1. Ca3Cd2 intermetallic in P-3m1, on the lattice of Ca3Ag2: r2SCAN resistivity from phonons at 300 K (in the basal plane) 40.61 μΩ cm, resistivity from phonons at 300 K (along c) 23.34 μΩ cm, electron-phonon coupling constant λ 0.133, electrons' mean free path at 300 K 12.89 nm
2. titanium niobium carbide Ti2Nb2C3 in I4/mmm, on the lattice of Ti2W2C3: r2SCAN resistivity from phonons at 300 K (in the basal plane) 24.12 μΩ cm, resistivity from phonons at 300 K (along c) 38.59 μΩ cm, electron-phonon coupling constant λ 0.515, electrons' mean free path at 300 K 4.250 nm
3. Mg3Sc4Al intermetallic in P4/mmm: r2SCAN resistivity from phonons at 300 K (in the basal plane) 36.11 μΩ cm, resistivity from phonons at 300 K (along c) 52.53 μΩ cm, electron-phonon coupling constant λ 0.329, electrons' mean free path at 300 K 4.650 nm
4. Zr2HfC2N in P-3m1, on the lattice of Zr2NbC2N: PBEsol resistivity from phonons at 300 K (in the basal plane) 8.760 μΩ cm, resistivity from phonons at 300 K (along c) 12.13 μΩ cm, electron-phonon coupling constant λ 0.287, electrons' mean free path at 300 K 16.04 nm
5. SrTiPt2Al in I-4m2: r2SCAN resistivity from phonons at 300 K (in the basal plane) 64.63 μΩ cm, resistivity from phonons at 300 K (along c) 152.2 μΩ cm, electron-phonon coupling constant λ 0.598, electrons' mean free path at 300 K 2.296 nm
6. strontium indium aluminum germanide SrInAlGe2 in P3m1: PBEsol (remark: doubtful) resistivity from phonons at 300 K (in the basal plane) 46.83 μΩ cm, resistivity from phonons at 300 K (along c) 102.2 μΩ cm, electron-phonon coupling constant λ 0.222, electrons' mean free path at 300 K 12.76 nm
7. titanium palladium nitride Ti2PdN in R3m: r2SCAN resistivity from phonons at 300 K (in the basal plane) 42.69 μΩ cm, resistivity from phonons at 300 K (along c) 178.5 μΩ cm, electron-phonon coupling constant λ 0.668, electrons' mean free path at 300 K 2.910 nm
8. vanadium tantalum carbide VTaC2 in R-3m: PBEsol resistivity from phonons at 300 K (in the basal plane) 30.11 μΩ cm, resistivity from phonons at 300 K (along c) 33.39 μΩ cm, electron-phonon coupling constant λ 0.770, electrons' mean free path at 300 K 3.597 nm
9. Mo3TiC2Sn2 in P3m1: r2SCAN resistivity from phonons at 300 K (in the basal plane) 31.34 μΩ cm, resistivity from phonons at 300 K (along c) 68.60 μΩ cm, electron-phonon coupling constant λ 0.596, electrons' mean free path at 300 K 4.098 nm
10. Ta2SiP in P4mm, on the lattice of W2SiP: PBEsol resistivity from phonons at 300 K (in the basal plane) 14.78 μΩ cm, resistivity from phonons at 300 K (along c) 43.29 μΩ cm, electron-phonon coupling constant λ 0.411, electrons' mean free path at 300 K 6.619 nm
11. NiAg3 intermetallic in I4/mmm: r2SCAN resistivity from phonons at 300 K (in the basal plane) 3.478 μΩ cm, resistivity from phonons at 300 K (along c) 2.949 μΩ cm, electron-phonon coupling constant λ 0.094, electrons' mean free path at 300 K 34.03 nm
12. zirconium vanadium boride ZrVB4 in P6/mmm, 1 + 1 superlattice: PBEsol (remark: doubtful: two programs disagree under PBEsol) resistivity from phonons at 300 K (in the basal plane) 7.414 μΩ cm
13. palladium cobalt oxide in R-3m, on the lattice of RhPdO2: PBEsol resistivity from phonons at 300 K (in the basal plane) 11.49 μΩ cm, resistivity from phonons at 300 K (along c) 172.8 μΩ cm, electron-phonon coupling constant λ 0.114, electrons' mean free path at 300 K 13.23 nm; vs observed: unstrained CoPdO2 (R-3m): resistivity = 1070 μΩ cm (single crystal, along c, 300 K); unstrained CoPdO2 (R-3m): resistivity = 3.05 μΩ cm (in the basal plane, 295 K, ion-beam-patterned bars)
14. SrRuRhSi2 in I-4m2: r2SCAN resistivity from phonons at 300 K (in the basal plane) 27.31 μΩ cm, resistivity from phonons at 300 K (along c) 16.03 μΩ cm, electron-phonon coupling constant λ 0.309, electrons' mean free path at 300 K 8.018 nm
15. Sr2PtRh3 intermetallic in R-3m: r2SCAN resistivity from phonons at 300 K (in the basal plane) 31.07 μΩ cm, resistivity from phonons at 300 K (along c) 25.29 μΩ cm, electron-phonon coupling constant λ 0.506, electrons' mean free path at 300 K 6.321 nm
16. Y2S in P63mc, on the lattice of Sc2S: r2SCAN resistivity from phonons at 300 K (in the basal plane) 60.35 μΩ cm, resistivity from phonons at 300 K (along c) 100.5 μΩ cm, electron-phonon coupling constant λ 0.355, electrons' mean free path at 300 K 5.635 nm
17. TaNb2Si3C6 in P3m1, on the lattice of TaTi2Si3C6: r2SCAN resistivity from phonons at 300 K (in the basal plane) 86.33 μΩ cm, resistivity from phonons at 300 K (along c) 439.0 μΩ cm, electron-phonon coupling constant λ 0.687, electrons' mean free path at 300 K 2.534 nm
18. CaZnGeH in P4/nmm, on the lattice of CaNiGeH: PBEsol resistivity from phonons at 300 K (in the basal plane) 11.65 μΩ cm, resistivity from phonons at 300 K (along c) 26.53 μΩ cm, electron-phonon coupling constant λ 0.367, electrons' mean free path at 300 K 11.40 nm
19. hafnium cobalt phosphide HfCoP in P-62m: PBEsol (remark: doubtful) resistivity from phonons at 300 K (in the basal plane) 115.7 μΩ cm, resistivity from phonons at 300 K (along c) 113.9 μΩ cm, electron-phonon coupling constant λ 0.330, electrons' mean free path at 300 K 2.714 nm
20. LaZrAs in P4/nmm: r2SCAN resistivity from phonons at 300 K (in the basal plane) 43.20 μΩ cm, resistivity from phonons at 300 K (along c) 94.92 μΩ cm, electron-phonon coupling constant λ 0.279, electrons' mean free path at 300 K 5.677 nm
21. BaPdSiGe2 in I4mm: r2SCAN resistivity from phonons at 300 K (in the basal plane) 18.17 μΩ cm, resistivity from phonons at 300 K (along c) 32.67 μΩ cm, electron-phonon coupling constant λ 0.523, electrons' mean free path at 300 K 7.510 nm
22. ZrTa2SiC2 in P6_3mc: r2SCAN resistivity from phonons at 300 K (in the basal plane) 18.97 μΩ cm, resistivity from phonons at 300 K (along c) 20.98 μΩ cm, electron-phonon coupling constant λ 0.484, electrons' mean free path at 300 K 7.600 nm
23. NiAl2 intermetallic in P-62m: PBEsol resistivity from phonons at 300 K (in the basal plane) 17.43 μΩ cm, resistivity from phonons at 300 K (along c) 20.50 μΩ cm, electron-phonon coupling constant λ 0.406, electrons' mean free path at 300 K 9.079 nm
24. ScPt2Cu intermetallic in I4/mmm: r2SCAN resistivity from phonons at 300 K (in the basal plane) 9.360 μΩ cm, resistivity from phonons at 300 K (along c) 6.952 μΩ cm, electron-phonon coupling constant λ 0.188, electrons' mean free path at 300 K 16.73 nm